Computed values

cesium silver bismuth chloride double perovskite, -0.75% equibiaxial strain in (001) by DFT-HSE06 → computed min. direct gap 3.920 eV, directionally averaged hole effective mass (harmonic mean) 0.439 m_e, energy difference ΔE with respect to the unstrained lattice 0.485 meV atom⁻¹, mean in-plane stress σ$_{∥}$ (positive = tensile) -0.297 GPa
Au$_{3}$Cd in I4/mmm, no. 139, -1% [110] uniaxial strain by DFT (LDA) → cell volume per atom 17.1 Å³/atom; vs expt.: unstrained Au3Cd (P4/mmm): volume 17.46 Å³/atom (diffraction)
La$_{2}$MnAlO$_{6}$ in R$\bar{3}$, no. 148 by PBEsol+SOC → total magnetic moment per atom 0.40 μB/atom
FeRu5Si4 in P4/mmm by r2SCAN+rVV10 (remark: not the ground state) → spin polarisation near the Fermi level -5.36 %, maximum site-projected spin moment 3.343 μB
Mg$_{2}$Ge$_{3}$ZnO$_{6}$ in Pm, no. 6, using the Mg$_{2}$Sn$_{3}$ZnO$_{6}$ cell parameters by r2SCAN+rVV10 → average nearest-neighbor distance ⟨d$_{NN}$⟩ 1.974 Å, average Ge-site bond length (4 nearest neighbors) 2.062 Å
Mn2Ir in Fd-3m by DFT-PBEsol → density of states N(E) averaged over approximately E$_{F}$ ± 0.2 eV 1.315 states/eV per atom, spin polarisation near the Fermi level 41.17 %, maximum site-projected spin moment 0.839 μB
Mg$_{4}$CdZnS$_{6}$ in P2/m, no. 10 by DFT-PBEsol → directionally averaged hole effective mass (harmonic mean) 0.743 m_e
Zr$_{2}$OsCo in R$\bar{3}$m, no. 166, -1.5% equibiaxial strain in (110) by DFT-HSE06 (remark: not the ground state) → cell volume per atom 17.0 Å³/atom
CdPt$_{4}$PdSb in P4/mmm, no. 123 by TM → computed band gap 0.00 eV
Ti4CuAl5 in P4/mmm by DFT-PBEsol → formation enthalpy -0.38 eV atom⁻¹
V12SnAs3 in Fm-3 by DFT-PBEsol → formation enthalpy -0.41 eV atom⁻¹
W$_{3}$Mo$_{2}$Ru$_{3}$ in Pm, no. 6, at a pressure of 10 GPa by DFT-r2SCAN → first-shell W bond distance (max.) 3.385 Å, volume strain ε$_{V}$ -3.082 %
Li9NS3 in Pm-3m by DFT-r2SCAN → cell volume per atom 12.5 Å³/atom
Ta$_{3}$VC$_{4}$ in Pm$\bar{3}$m, no. 221, -0.8% [001] uniaxial strain by DFT-PBEsol → computed band gap 0.00 eV
VFe$_{2}$Ni$_{3}$ in P4/mmm, no. 123, +0.8% equibiaxial strain in (001) by DFT-r2SCAN → density of states N(E) averaged over approximately E$_{F}$ ± 0.2 eV 0.662 states/eV per atom, spin polarisation near the Fermi level -21.69 %, maximum site-projected spin moment 2.857 μB
MgSc2Se2S2 in C2 by DFT-PBEsol → cell volume per atom 26.8 Å³/atom
CaCu$_{2}$Se$_{2}$ in P$\bar{3}$m1, no. 164 by DFT-PBEsol → lowest optical phonon frequency at Γ (imaginary shown as negative) 51.62 1/cm
ScPd$_{6}$Sb in P4/mmm, no. 123 by DFT-PBEsol → cell volume per atom 15.6 Å³/atom
ordered AlAs$_{0.5}$Sb$_{0.5}$ in R3m, no. 160 by DFT (LDA) (remark: without LO-TO splitting) → ω$_{max}$(Γ) 370 1/cm
ordered CdW$_{0.5}$Mo$_{0.5}$N$_{2}$ in P$\bar{6}$m2, no. 187, using the Zn$_{2}$WMoN$_{4}$ cell parameters by DFT-HSE06 → computed band gap 0.53 eV
ZnLi$_{2}$SiTe$_{4}$ in I$\bar{4}$2m, no. 121 by DFT-PBEsol (remark: without LO-TO splitting) → ω$_{max}$(Γ) 384 1/cm
indium vanadate-V, +1% equibiaxial strain in (100) by DFT-HSE06 → computed band gap 2.96 eV
Co2CuAl3 in P4/mmm, +1.5% biaxial strain in the (100) plane by DFT (LDA) → computed band gap 0.00 eV
Fe$_{2}$CoNiGe$_{8}$ in Immm, no. 71, -1.6% equibiaxial strain in (010) by AM05 → total magnetic moment per atom 0.08 μB/atom